Computed values

Within PET-MAD-S 1.6 (machine-learned potential), orthorhombic ordered Ta0.5Nb0.5NiSi (Pmn2_1) (external pressure of 16 GPa) is found to have a cell volume per atom of 12.4 Å³ per atom.
Within rVV10, orthorhombic C8H6Br2N2 (Pca2_1) is found to have a cell volume per atom of 11.7 Å³ per atom.
Within DFT (PBEsol), CdHgZn2S4 (Fmm2) is found to have a cell volume per atom of 22.0 Å³ per atom.
tetragonal SnFeCa (P4/nmm) was studied in PET-OMat-S (machine-learned potential), where its cell volume per atom equals 23.4 Å³ per atom.
Within HSE06 hybrid DFT, NbNi4Al (F-43m) is found to have a cell volume per atom of 12.1 Å³ per atom.
Experiment gives GeP (C2/m) a volume of 20.75 Å³/atom (90 K, diffraction). rhombohedral GeP (germanium phosphide) (R-3m) was studied in r²SCAN+rVV10, where its cell volume per atom equals 21.9 Å³ per atom.
orthorhombic NiPd3Co4 (Immm) was studied in r2SCAN meta-GGA, where its cell volume per atom equals 12.5 Å³ per atom.
As measured, unstrained PdLa4O7 (C2/m) has a volume of 15.51 Å³/atom (diffraction). Within r2SCAN meta-GGA, monoclinic PdLa4O7 (C2/m) (under uniaxial strain of -3% in the [100] direction) is found to have a cell volume per atom of 15.4 Å³ per atom.
Within r2SCAN meta-GGA, Pu2SOH2 (P-4m2) is found to have a cell volume per atom of 16.4 Å³ per atom.
Within r²SCAN+rVV10, tetragonal Bi3Ba6O2 (I4/mmm) is found to have a cell volume per atom of 36.3 Å³ per atom.
Within r2SCAN meta-GGA, orthorhombic Co4Mn3Ge (Cmcm) is found to have a cell volume per atom of 11.5 Å³ per atom.
tetragonal ordered Sr0.5Ca0.5MoO4 (I-4) was studied in BEEF-vdW, where its cell volume per atom equals 14.6 Å³ per atom.
cubic Sc2GeO4 (Fd-3m) was studied in r2SCAN meta-GGA, where its cell volume per atom equals 13.2 Å³ per atom.
Within HSE06 hybrid DFT, monoclinic InCrTe4 (P2/m) (under uniaxial strain of -1.5% in the [010] direction) is found to have a cell volume per atom of 29.7 Å³ per atom.
hexagonal Zn3S2Se (P6_3mc) (external pressure of 2 GPa) was studied in r2SCAN meta-GGA, where its cell volume per atom equals 20.1 Å³ per atom.
Within MACE-MPA-0 (machine-learned potential), orthorhombic Ni3MnFe (Cmcm) (remark: doubtful: it relaxed to a cell whose proportions differ from the given one's by over 8%) is found to have a cell volume per atom of 11.5 Å³ per atom.
Within DFT (PBEsol), orthorhombic ordered MnAl1.5Ga1.5 (C222) ((001) in-plane biaxial strain of +2.4%) is found to have a cell volume per atom of 14.2 Å³ per atom.
Experiment gives Rh2USi2 (I4/mmm) a volume of 15.94 Å³/atom (diffraction). tetragonal Rh2USi2 (I4/mmm) was studied in SevenNet-0 (machine-learned potential), where its cell volume per atom equals 16.3 Å³ per atom.
Within PET-MAD-S 1.6 (machine-learned potential), rhombohedral AgPtSr2 (R3m) is found to have a cell volume per atom of 35.1 Å³ per atom.
Within PET-MAD-S 1.6 (machine-learned potential), orthorhombic VNb3O8F4 (Pmm2) is found to have a cell volume per atom of 14.7 Å³ per atom.
cubic AlRhIrMg (F-43m) ((001) in-plane biaxial strain of +3%) was studied in SOGGA, where its cell volume per atom equals 14.2 Å³ per atom.
Experimentally, C9H8INO2S (P-1) at ambient pressure has a volume of 12.69 Å³/atom (298 K, diffraction). Within PET-MAD-S 1.6+D3(BJ) (machine-learned potential), triclinic C9H8INO2S (P-1) (external pressure of 3 GPa) is found to have a cell volume per atom of 10.2 Å³ per atom.
Within CHGNet 0.3.0 (machine-learned potential), monoclinic Fe5VS8 (Pm) ((001) in-plane biaxial strain of -2.4%) is found to have a cell volume per atom of 16.0 Å³ per atom.
Within DFT (PBEsol), rhombohedral VGaMn3Se8 (R3m) ((0001) in-plane biaxial strain of -0.5%) (remark: doubtful) is found to have a cell volume per atom of 18.9 Å³ per atom.
Within HSE06 hybrid DFT, trigonal In2Au3PdCa2 (P3m1) is found to have a cell volume per atom of 22.1 Å³ per atom.
As measured, SiO2 (P3221) has a volume of 12.55 Å³/atom (diffraction). Within rigid-ion Morse (force field), monoclinic SiO2 (silicon dioxide) (P2_1/c) (remark: doubtful) is found to have a cell volume per atom of 12.9 Å³ per atom.
Experiment gives CdS (F-43m) a volume of 24.81 Å³/atom (diffraction). zinc blende cadmium(II) sulfide (F-43m) was studied in PET-OMat-S (machine-learned potential), where its cell volume per atom equals 26.1 Å³ per atom.
Within r2SCAN meta-GGA, cubic InCuNi4 (F-43m) is found to have a cell volume per atom of 12.3 Å³ per atom.
In experiments on AgGaSe2 (I-42d), the volume is 24.26 Å³/atom (diffraction). Within DFT (PBEsol), orthorhombic AgGaSe2 (silver gallium diselenide) (Pmn2_1) is found to have a cell volume per atom of 24.6 Å³ per atom.
BaCo2Si (P63/mmc) (-2.4% biaxial strain in the (0001) plane) was studied in PET-OMat-S (machine-learned potential), where its cell volume per atom equals 19.7 Å³ per atom.
Within LAK, V2MoAl (P42/mmc) is found to have a cell volume per atom of 14.7 Å³ per atom.
Within DFT-LDA, tetragonal Al7CdSr2 (P-4m2) is found to have a cell volume per atom of 21.4 Å³ per atom.